Simulation summary

Cu4SrAs2 (space group R-3m, no. 166) was studied in r2SCAN, where its frequency of the highest optical mode at q = 0 neglecting LO–TO splitting equals 202 cm^-1, its lowest optical phonon frequency equals 59 cm^-1 and its Sr vibrational wavenumber (in phase with its own images) equals 112.5 cm^-1.

wolframite-type NbScO4 was studied in r2SCAN, where its frequency of the highest optical mode at q = 0 neglecting LO–TO splitting equals 821 cm^-1, its position of the strongest Raman peak between 120 and 400 cm⁻¹ equals 361 cm^-1, its dS/dΩ of the strongest Raman line within 120–400 cm⁻¹ equals 189.6 10⁻⁹ per cm and steradian, its area of the most intense Raman band in the 120–400 cm⁻¹ range as a percentage of the full-spectrum area equals 11 % and its total Raman scattering efficiency in the 120–400 cm⁻¹ range (excluding LO modes) equals 680.9 10⁻⁹ per cm and steradian.

Within r2SCAN, Ca2Pt2Ga (space group C2/c) is found to have a frequency of the highest optical mode at q = 0 neglecting LO–TO splitting of 235 cm^-1, a lowest optical phonon frequency of 66 cm^-1 and a Ca vibrational wavenumber (in phase with its own images) of 171 cm^-1.

Within r2SCAN, Hf6ScN (space group C2/c, no. 15) is found to have a frequency of the highest optical mode at q = 0 neglecting LO–TO splitting of 514 cm^-1, a lowest optical phonon frequency of 60 cm^-1 and a Sc vibrational wavenumber (in phase with its own images) of 204.6 cm^-1.

RbLuMgS3 (space group Cmcm) was studied in r2SCAN, where its frequency of the highest optical mode at q = 0 neglecting LO–TO splitting equals 429 cm^-1, its ratio of strongest-line to total infrared intensity (I_max/I_tot) equals 16 %, its band strength A of the most intense infrared absorption equals 298 km/mol per formula unit and its volume-normalised total infrared band strength equals 12.02 km/mol per Å³.

Within r2SCAN, monoclinic NbErO4 is found to have a frequency of the highest optical mode at q = 0 neglecting LO–TO splitting of 814 cm^-1, a position of the strongest Raman peak between 700 and 1400 cm⁻¹ of 814 cm^-1, a dS/dΩ of the strongest Raman line within 700–1400 cm⁻¹ of 401.5 10⁻⁹ per cm and steradian, an area of the most intense Raman band in the 700–1400 cm⁻¹ range as a percentage of the full-spectrum area of 31 % and a total Raman scattering efficiency in the 700–1400 cm⁻¹ range (excluding LO modes) of 417.6 10⁻⁹ per cm and steradian.

Ca2Cu6As5 (space group I4/mmm) was studied in r2SCAN, where its frequency of the highest optical mode at q = 0 neglecting LO–TO splitting equals 225 cm^-1 and its lowest optical phonon frequency equals -47 cm^-1.

RuY3 (space group Pnma, no. 62) was studied in r2SCAN, where its frequency of the highest optical mode at q = 0 neglecting LO–TO splitting equals 195 cm^-1, its lowest optical phonon frequency equals 32 cm^-1 and its Y vibrational wavenumber (in phase with its own images) equals 125.2 cm^-1.

As4O5Cl2 (space group P21/c, no. 14) was studied in r2SCAN+rVV10, where its frequency of the highest optical mode at q = 0 neglecting LO–TO splitting equals 855 cm^-1.

Tl6TeO6 (space group R-3) was studied in r2SCAN+U, where its frequency of the highest optical mode at q = 0 neglecting LO–TO splitting equals 635 cm^-1, its ratio of strongest-line to total infrared intensity (I_max/I_tot) equals 34 %, its band strength A of the most intense infrared absorption equals 3325 km/mol per formula unit, its volume-normalised total infrared band strength equals 38.98 km/mol per Å³ and its frequency of the most intense IR-active mode equals 352 cm^-1.

When YPO4 (I41/amd) is measured, the highest zone-centre phonon is 1058 cm⁻¹ (Raman). Within r2SCAN, YPO4 (space group P6422) is found to have a frequency of the highest optical mode at q = 0 neglecting LO–TO splitting of 1133 cm^-1, a fraction of the full-spectrum IR intensity in the strongest line between 770 and 1250 cm⁻¹ of 39 %, an integrated intensity of the strongest infrared band in the 770–1250 cm⁻¹ region of 1787 km/mol per formula unit, a volume-normalized sum of IR mode intensities from 770 to 1250 cm⁻¹ of 34.09 km/mol per Å³ and a frequency of the strongest IR mode between 770 and 1250 cm⁻¹ of 1020 cm^-1.

Within r2SCAN+rVV10, monoclinic Ag2CO3 is found to have a frequency of the highest optical mode at q = 0 neglecting LO–TO splitting of 1521 cm^-1, a dS/dΩ of the strongest Raman line within 120–400 cm⁻¹ of 184.4 10⁻⁹ per cm and steradian, an area of the most intense Raman band in the 120–400 cm⁻¹ range as a percentage of the full-spectrum area of 16 % and a total Raman scattering efficiency in the 120–400 cm⁻¹ range (excluding LO modes) of 678.0 10⁻⁹ per cm and steradian.

ThBe13 (space group Fm-3c) was studied in r2SCAN, where its frequency of the highest optical mode at q = 0 neglecting LO–TO splitting equals 691 cm^-1, its lowest optical phonon frequency equals 114 cm^-1 and its root mean square phonon frequency ω_rms equals 490 cm^-1.

Ga3Y (space group P63/mmc, no. 194) was studied in r2SCAN, where its frequency of the highest optical mode at q = 0 neglecting LO–TO splitting equals 216 cm^-1, its lowest optical phonon frequency equals 94 cm^-1 and its Y vibrational wavenumber (in phase with its own images) equals 142.8 cm^-1.

Within r2SCAN, IrCdF6 (space group R-3, no. 148) is found to have a frequency of the highest optical mode at q = 0 neglecting LO–TO splitting of 626 cm^-1, a ratio of strongest-line to total infrared intensity (I_max/I_tot) of 53 %, a band strength A of the most intense infrared absorption of 1015 km/mol per formula unit, a volume-normalised total infrared band strength of 17.30 km/mol per Å³ and a frequency of the most intense IR-active mode of 546 cm^-1.

Within r2SCAN+U, CuZnMoO5 (space group C2/m) is found to have a frequency of the highest optical mode at q = 0 neglecting LO–TO splitting of 945 cm^-1, a ratio of strongest-line to total infrared intensity (I_max/I_tot) of 20 %, a band strength A of the most intense infrared absorption of 1000 km/mol per formula unit and a volume-normalised total infrared band strength of 46.14 km/mol per Å³.